Simulation summary

NiCu (P-6m2) was studied in r²SCAN, where its mean Fermi velocity equals 3.916 10⁵ m/s.

Within PBE, ordered PbZr₀.₅Ti₀.₅O₃ (Amm2) is found to have a volume of 14 Å³ per atom.

Within HSE06, wurtzite GaP is found to have a calculated smallest direct gap of 2.105 eV. Experimentally, GaP (wurtzite, P63mc) has a band gap of 2.13 eV (nanostructure, 4 K).

Within PBE, ordered SrHf₀.₅Zr₀.₅O₃ (Amm2) is found to have an electron effective mass of 0.59 electron masses.

Cd₂Sn₃O₈ (C2/m) was studied in MACE-MPA-0 (machine-learned potential), where its lowest optical phonon at the zone centre (negative if imaginary) equals 88.00 cm⁻¹.

Ga₃PAs₂ (P3m1) was studied in HSE06, where its calculated smallest direct gap equals 1.546 eV.

Within PBE+D3(BJ), ordered W₀.₂₅Mo₀.₇₅Se₀.₇₅S₀.₇₅Te₀.₅ (Pm) (+1.5% (001) biaxial strain) is found to have a volume of 20 Å³ per atom.

BaBVO5 (P3221) was studied in PBE+U, where its lattice constant a equals 7.502 Å and its lattice constant c equals 7.159 Å.

ordered Sc₀.₅In₀.₅N (P4/mmm) (under uniaxial strain of +2.4% in the [110] direction) was studied in LDA, where its energy relative to the unstrained cell equals 5.571 meV/atom and its uniaxial stress, positive in tension equals 6.022 GPa.

Tc (Fm-3m) was studied in PW91, where its elastic constant C44 equals 171.1 GPa, its Poisson's ratio (Hill average) equals 0.296, its longitudinal speed of sound in a polycrystal equals 6.542 km/s, its transverse speed of sound in a polycrystal equals 3.519 km/s and its elastic Debye temperature equals 479.4 K. In experiments on Tc (A3, P63/mmc), the Debye temperature is 411 K. In experiments on Tc (hcp, P63/mmc), the Poisson's ratio is 0.31, the longitudinal speed of sound is 6220 m/s, or 6.22 km/s (polycrystal, 298 K) and the transverse speed of sound is 3270 m/s (polycrystal, 298 K).

Within PBEsol, InAl₂P₃ (P3m1) (under uniaxial strain of +2% in the [11̄00] direction) is found to have a calculated band gap of 1.1 eV.

Within PBE+D3, Mg3ZnSe4 (P4/mmm) (remark: doubtful) is found to have a hole mass (harmonic mean over directions) of 0.455 m_e.

Within PET-OMat-S (machine-learned potential), In2CoNiBi2 (R3m) is found to have a lowest optical phonon at the zone centre (negative if imaginary) of 61.67 cm⁻¹.

Au₂AgAl (P6̄m2) (under an applied pressure of 0.5 GPa) was studied in PBE, where its volume equals 20 Å³ per atom.

zincblende ZnS (under an applied pressure of 6 GPa) was studied in HSE06@PBE, where its calculated smallest direct gap equals 3.533 eV. When ZnS (sphalerite, F-43m) at ambient pressure is measured, the band gap is 3.6 eV.

Within LDA, ordered W₀.₇₅Mo₀.₂₅Se₁.₇₅Te₀.₂₅ (P3m1) (under uniaxial strain of +3% in the [11̄00] direction) is found to have a calculated band gap of 0.6 eV.